Simulation summary

Rb2CaSn2Se4 [C2/m], (010) surface, 6.2 Å film by DFT (PBEsol) (remark: doubtful: the cell's symmetry or starting geometry may have kept it from a lower structure) => ionisation energy 4.5 eV
SrCuCo₂F₈ [#65], (010) surface plane, t_film = 7.2 Å by HISS => ionisation energy 8.1 eV
K₄MgCdSn₂ [#187], (11-20) surface plane, t_film = 10.4 Å by r2SCAN meta-GGA => ionisation energy 2.8 eV
ZnTa₂O₆ [#136], (001) surface plane, t_film = 18.3 Å by AM05 => ionisation energy 6.9 eV
rock-salt SnSe [#225], (110) surface plane, t_film = 8.4 Å by revTPSS => ionisation energy 4.5 eV [experimental value: SnSe (orthorhombic (GeS-type, Pnma)): ionisation energy = 4.92 eV ((100) face, XPS secondary cut-off)]
LiVTiSe₄ [#8], (010) surface plane, t_film = 6.9 Å by DFT (PBEsol) => ionisation energy 5.1 eV
MgAg₂SiS₄ [#121], (100) surface plane, t_film = 5.5 Å by r2SCAN meta-GGA => ionisation energy 6.0 eV
CdSbSe₂I [#12], (100) surface plane, t_film = 13.5 Å by HSE06 hybrid DFT => ionisation energy 5.7 eV
α-CuAlBr₄, (101) surface plane, t_film = 10.0 Å by DFT (PBEsol) => ionisation energy 5.7 eV
HgZnSSe [Pm], (010) surface, 14.1 Å film by DFT-LDA => ionisation energy 5.8 eV
Cd₅SSe₄ [#119], (100) surface plane, t_film = 8.5 Å by SCAN+rVV10 => ionisation energy 6.0 eV
BaCaBiBr [#166], (10-11) surface plane, t_film = 4.5 Å by optB88-vdW => ionisation energy 4.5 eV
tetragonal Sr₂FeReO₆, (100) surface plane, t_film = 5.5 Å by r2SCAN meta-GGA => ionisation energy 4.0 eV
KZrSe₂F [#11], (010) surface plane, t_film = 5.7 Å by r²SCAN+SOC => ionisation energy 4.9 eV
Li₃Ba₂NbN₄ [#15], (001) surface plane, t_film = 19.1 Å by DFT (PBEsol) => ionisation energy 3.1 eV
Mo₄S₅Se₂Te [#6], sheet, layer count 2 by r²SCAN+D3(BJ)-ATM+SOC (remark: doubtful) => ionisation energy 4.8 eV
CdSn₃Se₄ [#166], (10-10) surface plane, t_film = 4.8 Å by HISS (remark: doubtful: the cells may differ in a second way, such as a distortion that only some of them made, so their differences needn't come from the stated change) => ionisation energy 4.7 eV
K2RuBr6 [C2/m], (001) surface, 11.8 Å film by r2SCAN meta-GGA => ionisation energy 5.8 eV
Cd₂HgS₂Te [#119], (100) surface plane, t_film = 10.8 Å by vdW-DF3-opt1 => ionisation energy 5.4 eV
MgCd₄S₅ [#119], (100) surface plane, t_film = 6.2 Å by DFT (PBEsol) => ionisation energy 5.9 eV
CaZnAsH [#166], (11-20) surface plane, t_film = 4.1 Å by HISS => ionisation energy 5.2 eV
Sb₄SSeTe₄, sheet by DFT (PBEsol) (remark: doubtful) => ionisation energy 4.9 eV
Pb₄CdSTe₄ [#166], (11-20) surface plane, t_film = 6.6 Å by r²SCAN+rVV10 => ionisation energy 4.7 eV
CaTlBr₃, sheet by HISS => ionisation energy 7.4 eV
CsBrF₆ [#166], (11-20) surface plane, t_film = 8.6 Å by r2SCAN meta-GGA => ionisation energy 8.1 eV
HfZrS₂Se₂ [#12], sheet, layer count 3 by optB88-vdW => ionisation energy 6.2 eV
Cd₅S₂Se₃ [#119], (100) surface plane, t_film = 4.2 Å by SCAN+rVV10 => ionisation energy 6.0 eV
Ge₅S₂Se₂Te [#160], (11-20) surface plane, t_film = 7.8 Å by HSE06 hybrid DFT => ionisation energy 5.2 eV
CaMgP [I4/mmm], (100) surface, 4.1 Å film by DFT-LDA => ionisation energy 3.2 eV
KInSbH [#160], (11-20) surface plane, t_film = 13.6 Å by r²SCAN+D3(BJ) => ionisation energy 4.1 eV
Rb2N3I [P4/mbm], (100) surface, 9.3 Å film by HISS => ionisation energy 6.3 eV
RuSeTe [#198], (001) surface plane, t_film = 12.3 Å by MS0 => ionisation energy 5.1 eV